PBEsol predicts that spinel mercury chromium sulfide ([001] axis strained uniaxially by +1.5%) has a N(E) within ~0.4 eV of EF of 0.089 states/eV per atom, a DOS spin polarization near EF of 38.33 %, a maximum spin magnetic moment on a single atom of 2.861 μB, an E_strain of 0.780 meV atom⁻¹ and an axial stress under uniaxial loading (tensile positive) of 0.942 GPa. In the lab, unstrained HgCr2S4 (Fd-3m) shows an ordered moment of 2.7 μB (for Cr, 1.5 K, neutron powder diffraction).